Within r2SCAN meta-GGA, MgAg2SiS4 in I-42m (at 2 GPa) is found to have a static dielectric constant of 7.5. When SiS2 (I-42d) is measured, the volume is 21.34 Å³/atom (diffraction). Within DFT (PBEsol), SiS2 in C2221 is found to have a volume of 23.5 Å³ per atom. Au4Se4Br3Cl in P1 was studied in DFT (PBEsol), where its formation energy equals -0.18 eV per atom. Within PET-OMat-S+D3(BJ) (machine-learned potential), Rb5CuSb2 in R-3m is found to have a bulk modulus of 15 GPa. Within AM05, Nb6IrAl in Pm-3 (on the lattice of W6IrAl) is found to have a density of states within about 0.2 eV of the Fermi level of 0.871 states/eV per atom. delafossite copper aluminum oxide in R-3m was studied in AM05, where its theoretical band gap equals 1.97 eV. Within DFT (PBEsol), CdBaCO3F2 in P63/m is found to have an electron effective mass of 0.51 electron masses. As measured, Te (trigonal) has a band gap of 0.33 eV (thermal gap). Te in P41 was studied in HSE06+D3(BJ), where its theoretical band gap equals 0.33 eV. Sn2SiC in P3m1 (+2% uniaxial strain along [0001]) was studied in r2SCAN meta-GGA, where its lattice constant a equals 3.873 Å, its lattice constant c equals 6.675 Å, its density equals 5.315 g/cm³, its mean distance to the nearest neighbour equals 2.326 Å, its shortest distance from C to its first shell of neighbours equals 2.233 Å and its longest distance from C to its first shell of neighbours equals 2.332 Å. AlPtNb in F-43m was studied in RPA@r²SCAN, where its formation energy equals -0.70 eV per atom. Within r2SCAN meta-GGA, Ca5Te3SSe in Cm (remark: without LO-TO splitting) is found to have a highest zone-center phonon of 227 cm⁻¹. calcium hafnate in R-3 was studied in HSE06 hybrid DFT, where its theoretical band gap equals 6.67 eV. Within optB88-vdW, SiGe3S6Se2 in P1 (remark: doubtful: it relaxed to a cell whose proportions differ from the given one's by over 8%) is found to have a volume of 26.0 Å³ per atom. Sc2CH2 in P-3m1 (+1% biaxial strain in the (0001) plane) was studied in DFT (PBEsol), where its volume equals 10.6 Å³ per atom. AgAu3La2 in Pmm2 (on the lattice of La2Au3Cu) was studied in r2SCAN meta-GGA, where its theoretical band gap equals 0.00 eV. Within r2SCAN meta-GGA, AlIr2ZrY in I-4m2 (-2.4% uniaxial strain along [001]) (remark: doubtful) is found to have an energy relative to the unstrained cell of 5.044 meV/atom. Within HSE06 hybrid DFT, AuAgPd2Sc2 in Amm2 is found to have a formation energy of -0.83 eV per atom. BiSbSe3 in P2/m was studied in SCAN+rVV10, where its energy of mixing from Bi2Se3 and Sb2Se3 in the R-3m structure equals 1.086 meV/atom. Within B3PW91, Ga2In3P2Sb3 in R3m (+1% uniaxial strain along [0001]) (remark: doubtful: the run may have ended in a false, metastable or unconverged electronic or spin state) is found to have a theoretical band gap of 0.44 eV. Within Stillinger-Weber (force field), Hg3Cd2SSe4 in R3m is found to have a lowest optical phonon at the zone centre (negative if imaginary) of 30.85 cm⁻¹. InGa3AsSb3 in P3m1 was studied in r2SCAN meta-GGA, where its lattice constant a equals 4.318 Å, its lattice constant c equals 14.30 Å, its density equals 5.497 g/cm³ and its mean distance to the nearest neighbour equals 2.612 Å. Zn3InAu2 in P-4m2 (on the lattice of Au2InAl3) was studied in MS2, where its density of states within about 0.2 eV of the Fermi level equals 0.335 states/eV per atom. TiHf2SSe5 in Cm was studied in rVV10 (remark: doubtful: the gap is so narrow that the bands may be crossed or inverted), where its theoretical smallest direct gap equals 0.080 eV. Cu2CdGeTe4 in I-42m (on the lattice of Cu2ZnGeTe4) was studied in DFT (PBEsol), where its theoretical band gap equals 0.00 eV.